Computed values

Stillinger-Weber (force field) run on WS2 (tungsten disulfide), 2D slab, +3% uniaxial strain along a shortest lattice vector finished: minimum optical phonon frequency ω_min at the Γ point (imaginary modes negative) = 274.7 cm^-1
r2SCAN meta-GGA run on SnSi5C6 (P3m1), at 6 GPa finished: m_e* = 0.42 mₑ
HSE06@PBE run on ordered ZnS0.625Se0.375 (P3m1), -2% biaxial strain in the (0001) plane finished: computed E_g = 2.47 eV
vdW-DF-cx run on h-BN (P63/mmc), -1% uniaxial strain along [1-100] finished: mean atomic volume = 8.7 A^3/atom [measured: unstrained BN (P63/mmc): volume = 9.04 Å³/atom (diffraction)]